HSE06 hybrid DFT run on YAl2S3 in #164 finished: K0 = 86 GPa
r2SCAN+D3(BJ) run on Ba2Cd2O2SeTe in #156 finished: electron effective mass = 0.24 m_0
HSE06+BSE run on CsBrF6 in #166 finished: binding energy of the lowest zero-momentum exciton = 2.963 eV, lowest bright exciton energy = 3.217 eV
r2SCAN+D3(BJ) run on Tl2Ga2S3Te in #156, at 2 GPa finished: a-axis lattice constant = 3.849 Å, lattice parameter c = 15.80 Å, ρ = 6.325 g/cm3, mean nearest-neighbor separation = 2.530 Å, minimum distance from Ga to its nearest neighbors = 2.408 Å, longest Ga–neighbour distance in the first coordination sphere = 2.597 Å
PET-OMAD-S (machine-learned potential) run on GaSbNP in P3m1 (remark: without LO-TO splitting) finished: maximum zone-center phonon frequency (no LO-TO splitting) = 540 cm⁻¹
r2SCAN meta-GGA run on Ta2Pb in #139, -3.6% biaxial strain in the (110) plane finished: (110) out-of-plane strain = 2.387 %
DFT-LDA run on Ag7Sn in Fm-3m, +1% biaxial strain in the (111) plane finished: average volume per atom = 16.9 Å³ per atom
r2SCAN meta-GGA run on Mo2TiSi3 in Amm2, +1.5% uniaxial strain along [010], other dimensions held finished: density of states within about 0.2 eV of the Fermi energy = 0.141 states/eV per atom, elastic strain energy = 3.559 meV per atom, uniaxial normal stress (compression negative) = 5.208 GPa
B1WC run on CaAgAs in #216 finished: average volume per atom = 22.5 Å³ per atom [measured: CaAgAs (P-62m): volume 21.32 Å³/atom (diffraction)]
SevenNet-0 (machine-learned potential) run on TiTaAl2 in Cmmm (remark: without LO-TO splitting) finished: maximum zone-center phonon frequency (no LO-TO splitting) = 312 cm⁻¹
TM run on VMoSi in Ima2, on the lattice of TiMoSi finished: calculated band-gap energy = 0.00 eV
BLYP run on CdSnAsSb in #160 finished: density of states within about 0.2 eV of the Fermi energy = 0.097 states/eV per atom, isotropic shear modulus μ (Hill approximation) = 15.82 GPa, isotropic Young's modulus in the Voigt–Reuss–Hill (VRH) scheme = 40.97 GPa, elastic tensor component C11 = 66.24 GPa, elastic tensor component C12 = 27.02 GPa, elastic tensor component C13 = 15.66 GPa
HSE06 hybrid DFT run on L12 CrPt3 in Pm-3m, +1.5% biaxial strain in the (110) plane finished: net magnetization = 0.70 Bohr magnetons per atom [measured: unstrained Cr0.25Pt0.75 (Pm-3m): saturation moment per atom 0.63 μB (spontaneous magnetization)]
DFT (PBEsol) run on L21 MnCo2Al, +2.4% biaxial strain in the (111) plane finished: density of states within about 0.2 eV of the Fermi energy = 0.572 states/eV per atom, ⟨vF⟩ = 1.590 10⁵ m/s, spin polarization near the Fermi level = 75.96 %, highest spin moment of any atom = 2.643 μ_B, elastic strain energy = 18.62 meV per atom, average in-plane stress (tensile positive) = 10.64 GPa
DFT (PBEsol) run on CuZn2Ga in #25 finished: softest optical mode frequency at q = 0 (negative if unstable) = 73.82 cm⁻¹, e-ph coupling constant = 0.383, electronic MFP λe (T = 300 K) = 13.96 nm
DFT (PBEsol) run on In2AsP in Cm finished: ΔHf = -0.19 eV/atom